rVV10 gives Sn4Ge4Te9S3 (P1, No. 1) a first-shell S bond distance (max.) of 2.299 Å. DFT-PBEsol predicts that TiC (P63/mmc, No. 194) has a density of states N(E) averaged over approximately EF ± 0.2 eV of 0.131 states/eV per atom. PET-MAD-S 1.6 (machine-learned potential) gives rock-salt NaF a K0 of 54 GPa. Measurements on it find a bulk modulus of 46.5 GPa (ultrasonic). SevenNet-l3i5 (machine-learned potential) gives Cs2SnGeI6 (P4/m) (-3% uniaxial strain along [001]) a V/N of 45.4 Å3/atom. LAK predicts that Ti2ZrHfGe4Si4 (C222, No. 21) (uniaxial strain ε = +1.5% along [010]) has a density of states N(E) averaged over approximately EF ± 0.4 eV of 0.329 states/eV per atom. PET-MAD-S 1.6+D3(BJ) (machine-learned potential) gives Mg2Cd2S3Se (Pmm2, No. 25) a heat of formation of -1.24 eV per atom. MACE-MPA-0 (machine-learned potential) gives GaIn3P4 (Amm2, No. 38) (under +3.38% shear between [100] and [010]) (remark: without LO-TO splitting) a highest phonon wavenumber at q = 0 (without LO–TO splitting) of 333 cm-1. DFT (LDA) gives C54 TiSi2 (Fddd) (-1.2% uniaxial strain along [100]) an a of 4.678 Å, a cell length b of 8.146 Å, a c lattice constant of 8.465 Å, a theoretical density of 4.285 g cm⁻³, an average nearest-neighbour interatomic distance of 2.506 Å and a shortest Si–neighbor distance in the first coordination shell of 2.500 Å. In experiments on TiSi2 (Fddd), a = 4.8, b = 8.268, c = 8.552 Å (diffraction, on the paper's own axes). In experiments on unstrained TiSi2 (orthorhombic, Fddd), the density is 4.13 g/cm³ (X-ray density). DFT-PBEsol gives Zn3CdS4 (P3m1, No. 156) (+1.5% (10-10) biaxial strain, out-of-plane dimension fixed) a calculated lowest direct bandgap of 1.239 eV. As measured, Cd0.25Zn0.75S (alloy, P63mc) has a band gap of 3.2 eV (film, optical absorption). DFT-PBE gives Al3InZn2O8 (Cm, No. 8) (uniaxial strain ε = +1% along [100]) an a of 17.44 Å, a cell length b of 3.173 Å, a c lattice constant of 5.531 Å, a theoretical density of 4.967 g cm⁻³, an average nearest-neighbour interatomic distance of 1.933 Å and a shortest O–neighbor distance in the first coordination shell of 1.823 Å. DFT-r2SCAN gives In4SbBi3 (Pmma, No. 51) (Pmma-ordered, unlike-pair fraction 50%) (remark: doubtful: it relaxed to a cell whose proportions differ from the given one's by over 8%) a V/N of 31.4 Å3/atom. DFT-PBE gives T′-Nd2CuO4 (I4/mmm) (+1.8% shear strain between [100] and [001]) a density of states N(E) averaged over approximately EF ± 0.2 eV of 1.413 states/eV per atom, a spin polarization ratio near the Fermi energy of 94.18 %, a largest on-site spin moment of 2.740 μ_B, an E_strain of 0.386 meV atom⁻¹ and a τ of 0.533 GPa. As measured, Nd2CuO4 (I4/mmm) has an ordered moment of 1.3 μB (for Nd, roughly, at 0.4 K, by neutron scattering, on a single crystal). rigid-ion Morse (force field) gives SnSi3O8 (C2/m, No. 12) (under 3 GPa pressure) a V/N of 9.1 Å3/atom. rSCAN gives Rh6ScC2Se2 (Pm, No. 6) (remark: doubtful: it includes the strain energy of another functional's geometry) a heat of formation of -0.18 eV per atom. PET-MAD-S 1.6 (machine-learned potential) predicts that PbSb2Te4 (R-3m, No. 166) (remark: doubtful: it includes the strain energy of another functional's geometry) has a heat of formation of -0.24 eV per atom. DFT-PBE predicts that a two-dimensional crystal of WTe2 has an electron affinity (EA) of 3.62 eV. DFT (LDA) gives NiPdSi2 (P21/m, No. 11) (remark: doubtful: it includes the strain energy of another functional's geometry) a heat of formation of -0.58 eV per atom. MACE-MPA-0 (machine-learned potential) gives a two-dimensional crystal of CrI3 a lowest q = 0 optical phonon frequency ν_opt (minus sign if imaginary) of 50.40 cm-1. DFT-PBEsol gives Cu4GeSiO8 (I-4, No. 82) a theoretical density of 4.984 g cm⁻³, an average nearest-neighbour interatomic distance of 1.771 Å, an a of 6.995 Å, a c lattice constant of 6.577 Å and a Cu-site bond length averaged over the 4 nearest neighbours of 1.934 Å. DFT-PBE gives AlGa5As6 (Cm, No. 8) an average electron effective mass of 0.03 m_0. DFT-HSE06 predicts that a two-dimensional crystal of Sc2SnTe4 has an electron affinity (EA) of 4.22 eV. DFT-PBEsol predicts that Ir2Co (P-3m1, No. 164) (biaxially strained by +2% in the (0001) plane) has a density of states N(E) averaged over approximately EF ± 0.2 eV of 1.110 states/eV per atom, a ⟨vF⟩ of 4.429 10⁵ m/s, a spin polarization ratio near the Fermi energy of -19.73 %, a largest on-site spin moment of 1.612 μ_B, an E_strain of 22.65 meV atom⁻¹ and a mean in-plane stress σ∥ (positive = tensile) of 13.62 GPa. revPBE predicts that TiSiO4 (P2, No. 3) (remark: doubtful) has a directionally averaged hole effective mass (harmonic mean) of 2.233 m_0. PBE0@PBE predicts that Zr2SrBaO6 (Fm-3m, No. 225) has a calculated lowest direct bandgap of 5.826 eV.